Computed values

PET-OMat-S (machine-learned potential) predicts that SnMg3Ge2Si2N8 [P1, triclinic] has a VRH shear modulus G of 78.20 GPa, a VRH-averaged elastic modulus E of 197.5 GPa, a ν (Hill average) of 0.263, a vL (polycrystal) of 7.510 km s⁻¹, a transverse sound velocity vt of the polycrystalline aggregate of 4.259 km s⁻¹ and a Debye temperature from elastic constants of 613.1 K. PET-OMat-S (machine-learned potential) predicts that WVHf3C5 [R3m, rhombohedral] has a VRH shear modulus G of 179.9 GPa, a VRH-averaged elastic modulus E of 440.1 GPa, a C11 of 492.5 GPa, a C12 of 146.0 GPa, a C13 of 158.0 GPa and a C33 of 475.1 GPa. PET-OMat-S (machine-learned potential) gives Fe5B2Sn [I4/mcm, tetragonal] a VRH shear modulus G of 74.03 GPa, a VRH-averaged elastic modulus E of 190.9 GPa, a C11 of 258.2 GPa, a C12 of 101.6 GPa, a C13 of 124.4 GPa and a C33 of 167.8 GPa. LDA gives In2AlSb2As [P3m1] a VRH shear modulus G of 26.20 GPa, a VRH-averaged elastic modulus E of 67.50 GPa, a C11 of 92.49 GPa, a C12 of 36.52 GPa, a C13 of 29.86 GPa and a C33 of 101.1 GPa. PBEsol gives InGaO3 [R3, rhombohedral] a VRH shear modulus G of 71.43 GPa, a VRH-averaged elastic modulus E of 185.3 GPa, a C11 of 318.2 GPa, a C12 of 135.8 GPa and a C13 of 75.81 GPa. PET-OMat-S (machine-learned potential) predicts that CoNiPCl [P3m1] has a VRH shear modulus G of 16.76 GPa, a VRH-averaged elastic modulus E of 46.17 GPa, a C11 of 67.85 GPa, a C12 of 41.04 GPa, a C13 of 55.85 GPa and a C33 of 200.2 GPa. MACE-MPA-0 (machine-learned potential) gives WZr2C3 [I4/mmm, tetragonal] a VRH shear modulus G of 200.3 GPa, a VRH-averaged elastic modulus E of 495.9 GPa, a C11 of 571.8 GPa, a C12 of 215.2 GPa, a C13 of 153.0 GPa and a C33 of 653.9 GPa. Tersoff (force field) gives wurtzite Si0.5Ge0.5 [P63mc, hexagonal] a VRH shear modulus G of 56.95 GPa, a VRH-averaged elastic modulus E of 140.1 GPa and an E − E(P3m1) of 1.14 meV/atom. MACE-MPA-0 (machine-learned potential) predicts that RuSrO2S [P4/mmm, tetragonal] has a VRH shear modulus G of 23.23 GPa, a VRH-averaged elastic modulus E of 64.38 GPa, a C11 of 173.8 GPa, a C12 of 164.0 GPa, a C13 of 62.45 GPa and a C33 of 77.83 GPa. PBE gives TiNaKF6 [F-43m, cubic] a VRH shear modulus G of 16.46 GPa, a VRH-averaged elastic modulus E of 42.20 GPa, a C11 of 64.24 GPa, a C12 of 16.22 GPa and a C44 of 12.74 GPa. LDA predicts that Cu2O [Pn-3m] has a VRH shear modulus G of 4.56 GPa, a VRH-averaged elastic modulus E of 13.54 GPa, a C11 of 156.3 GPa, a C12 of 141.5 GPa and a C44 of 3.27 GPa. Experiment gives Cu2O (Pn-3m) a shear modulus of 10.35 GPa (cuprite), a Young's modulus of 30.12 GPa (cuprite, 293 K), a C11 of 126.1 GPa (cuprite, 293 K), a C12 of 105 GPa (cuprite, simple cubic, quoted earlier experiment) and a C44 of 12.1 GPa (pulse-echo). SevenNet-0 (machine-learned potential) predicts that NbHfBa2O6 [P4/mmm, tetragonal] has a VRH shear modulus G of 76.87 GPa, a VRH-averaged elastic modulus E of 197.9 GPa, a C11 of 276.1 GPa, a C12 of 92.57 GPa, a C13 of 95.62 GPa and a C33 of 278.4 GPa.